| compound | space group | system | observed | functional | remark | computed least direct gap [eV] |
|---|---|---|---|---|---|---|
| γ-CuBr | - | - | band gap = 3.08 eV | OFR2 | - | 0.61 |
| monoclinic InCl₃ | C2/m, #12 | - | - | rVV10 | - | 3.01 |
| monoclinic P₂Se₅ | P2₁/c, #14 | after r2SCAN+rVV10 structural relaxation | - | evGW0 | - | 2.49 |
| rhombohedral Be₂SiO₄ | R-3, #148 | - | band gap = 8.5 eV (single crystal, 300 K, estimate from VUV reflection and luminescence excitation spectra) | PBE0 | - | 8.73 |
| monoclinic NiPS₃ | C2/m, #12 | - | band gap = 1.6 eV (monoclinic, approximate) | r²SCANh | - | 2.85 |
| tetragonal Bi₂O₂Se | I4/mmm, #139 | single point on the r2SCAN geometry | - | HISS | - | 2.50 |
| cubic Fe₃Al₂Si₃O₁₂ | Ia-3d, #230 | - | - | rVV10 | - | 0.10 |
| hexagonal CsMnBr₃ | P6₃/mmc, #194 | - | - | HSE | - | 4.76 |
| Bi2Fe4O9 | Pbam | on the r2SCAN+U structure | Bi2Fe4O9 (Pbam): smallest direct gap = 2.8 eV (film, optical) | r²SCANh | - | 3.02 |
| cotunnite-type CaH2 | Pnma | - | - | r²SCANh | - | 4.91 |
| rhombohedral Na₃Sn₂ClF₆ | R-3c, #167 | single point on the r2SCAN geometry | - | PBE0 | - | 5.17 |
| langasite-type Sr₃Ga₃TaSi₂O₁₄ | - | - | - | HSE06, corrected for spin-orbit coupling | - | 5.89 |
| AgInTe2 | I-42d | on the r2SCAN+rVV10 structure | smallest direct gap = 1.12 eV (300 K, absorption) | PBE0 | - | 1.57 |
| orthorhombic Ba₂TiGe₂O₈ | Cmm2, #35 | - | - | r²SCAN0 | - | 6.86 |
| trigonal CaZn₂N₂ | P-3m1, #164 | single point on the r2SCAN geometry | band gap = 1.9 eV (crystalline CaZn2N2, powder, 300 K, optical absorption) | r²SCAN0 | - | 2.83 |
| orthorhombic IrSe₂ | Pnma, #62 | single point on the r2SCAN geometry | - | HISS | - | 1.14 |
| cubic CaTiO3 | Pm-3m | - | CaTiO3 (orthorhombic perovskite, Pnma): smallest direct gap = 3.5 eV (Gamma-Gamma, approximate) | BEEF-vdW | - | 2.37 |
| sillenite Bi₁₂GeO₂₀ | - | single point on the r2SCAN geometry | - | r²SCAN0 | - | 4.97 |
| orthorhombic Ag₂WO₄ | Pnn2, #34 | - | optical gap = 3.22 eV (at an unstated temperature, on a commercial sample) | B3LYP | - | 3.58 |
| monoclinic Bi₇O₅F₁₁ | C2, #5 | - | band gap = 4.05 eV (UV-vis diffuse reflectance) | BEEF-vdW | it relaxed far from the starting structure | 4.02 |
| tetragonal Li₂PbGeS₄ | I-42m, #121 | - | - | r²SCAN0 | - | 4.02 |
| orthorhombic Pb₃(B₃O₇)(NO₃) | Pnma, #62 | single point on the r2SCAN geometry | - | PBE0 | - | 5.23 |
| Na₂SO₄-V | - | - | - | HSEsol | - | 7.12 |
| zircon-type YAsO₄ | I4₁/amd, #141 | - | - | revPBE+D3 | - | 4.03 |